Measurements on unstrained SiO2 (P42/mnm) find an optical gap of 8.75 eV (single crystal, 290 K, optical absorption threshold).
Q: What does HISS give for SiO2 (space group No. 122) (uniaxial strain ∥ [110]: +3%)?
A: The computed minimum direct band gap is 8.365 eV.

Q: What does r²SCAN give for Ca5OSe4 (space group I-4m2)?
A: The computed minimum direct band gap is 3.258 eV.

Task: estimate the r²SCAN result for Al5C3N (space group No. 186) (uniaxial strain ∥ [11-20]: -0.5%).
Answer: computed minimum direct band gap 1.913 eV

Task: estimate the HISS result for Sc4SSeTe4 (space group Pm).
Answer: computed minimum direct band gap 1.643 eV

Task: estimate the HSE result for KNaLiVTe4 (space group I-4).
Answer: computed minimum direct band gap 1.300 eV

In experiments on unstrained GeO2 (rutile, P42/mnm), the band gap is 4.68 eV.
Q: What does GGA-PBEsol give for rutile GeO2 (space group P42/mnm) (+1.5% shear strain between [001] and [110])?
A: The computed minimum direct band gap is 1.564 eV.

Task: estimate the DSH result for Ga2Al3As3Sb2 (space group Imm2) (-1.5% biaxial strain in the (001) plane).
Answer: computed minimum direct band gap 1.524 eV

Q: What does HSE give for PbGeSeTe (space group No. 160)?
A: The computed minimum direct band gap is 0.799 eV.

Q: What does HSE give for ScKGeBr3Cl3 (space group No. 1)?
A: The computed minimum direct band gap is 4.073 eV.

Task: estimate the HSE result for ZrNaPO5 (space group No. 15).
Answer: computed minimum direct band gap 5.907 eV

Q: What does LAK give for RhPTe (space group No. 198)?
A: The computed minimum direct band gap is 1.395 eV.

Task: estimate the HSE result for AlYCO (space group No. 186).
Answer: computed minimum direct band gap 3.111 eV

Task: estimate the optB88-vdW result for InGa2P2As (space group I-4m2) (+2.4% biaxial strain in the (001) plane).
Answer: computed minimum direct band gap 0.202 eV

Q: What does CAM-B3LYP give for SrGeP2O8 (space group No. 12)?
A: The computed minimum direct band gap is 10.00 eV.

Task: estimate the DD-RSH-CAM result for Ga3AlP4 (space group Amm2).
Answer: computed minimum direct band gap 2.350 eV

Task: estimate the HSE result for TiSrF6 (space group No. 166) (biaxially strained by -2.25% in the (0001) plane).
Answer: computed minimum direct band gap 6.646 eV